DFT results

## Ba$_2$PbSi$_2$O$_6$(SO$_4$) in Pnma, orthorhombic
DFT (r2SCAN) results
shear modulus μ: 32 GPa
Young modulus: 82 GPa

## CsNb$_3$O$_6$ in R$\bar{3}$c, rhombohedral
r²SCAN+rVV10 results
net spin moment: 0.00 Bohr magnetons per atom

## Ta$_3$NbN$_4$ in P$\bar{6}$m2, hexagonal, (21$\bar{3}$0) surface
DFT (r2SCAN) results
specific surface energy: 3.20 J m-2

## Si$_4$P$_2$S$_5$ in P4$_2$/mcm, tetragonal
DFT (r2SCAN) results
shear modulus μ: 5 GPa
Young modulus: 13 GPa

## Cd4Ta2O9 in P21/c, (10-2) surface
DFT (r2SCAN) results
specific surface energy: 1.16 J m-2

## Zn$_7$CoSe$_8$ in F$\bar{4}$3m, cubic
DFT (r2SCAN) results
net spin moment: 0.00 Bohr magnetons per atom

## Y$_2$BiGaO$_7$ in P$\bar{1}$, triclinic
DFT (r2SCAN) results
remark: with spin-orbit coupling
energy relative to the most stable decomposition products: 41 meV per atom

## Mg$_2$Sb$_3$I in C2/c, monoclinic
r²SCAN+rVV10 results
density: 4.52 g/cm3
energy relative to the most stable decomposition products: 57 meV per atom
atomisation energy per atom: 2.70 eV atom⁻¹

## BaTiSb$_2$ in I$\bar{4}$2d, tetragonal, (110) surface
r²SCAN+rVV10 results
work function φ: 3.63 eV

## SnSiSeS in P2$_1$/m, monoclinic
r²SCAN+rVV10 results
density: 4.52 g/cm3
energy relative to the most stable decomposition products: 283 meV per atom
atomisation energy per atom: 3.75 eV atom⁻¹

## BiCuP$_2$Se$_6$ in P$\bar{3}$1c, trigonal
HSE06+D3 results
computed bandgap: 1.77 eV
expt.: band gap 1.2 eV (powder, 295 K, diffuse reflectance)

## SrCrO3 in P4/mmm
r²SCAN+U results
largest local moment: 1.62 μ_B
μ_0M_s: 0.00 T
E(lowest non-FM order) − E(FM): -58 meV per magnetic atom
expt.: SrCrO3 (tetragonal perovskite, P4/mmm): ordered moment 0.8 μB (for Cr, minority tetragonal phase)

## geversite (PtSb$_2$), (111) surface
r²SCAN+rVV10 results
work function φ: 4.64 eV

## Sc$_3$Rh$_2$Au$_2$ in I4/mmm, tetragonal, (001) surface
DFT (r2SCAN) results
specific surface energy: 1.25 J m-2

## alpha-Fe$_2$O$_3$ in R$\bar{3}$c, rhombohedral
DFT (r2SCAN) results
largest local moment: 3.70 μ_B
μ_0M_s: 0.00 T
E(lowest non-FM order) − E(FM): -398 meV per magnetic atom
expt.: ordered moment 5 μB (α, corundum, for Fe), saturation magnetisation 0.00314 T (α (hematite, corundum type), weak moment of canted antiferromagnet)

## Y$_4$N$_2$Te$_3$ in Pnnm, orthorhombic
r²SCANh results
computed direct band gap: 1.00 eV
computed band-gap energy (incl. SOC): 0.97 eV
density: 5.45 g/cm3
energy relative to the most stable decomposition products: 85 meV per atom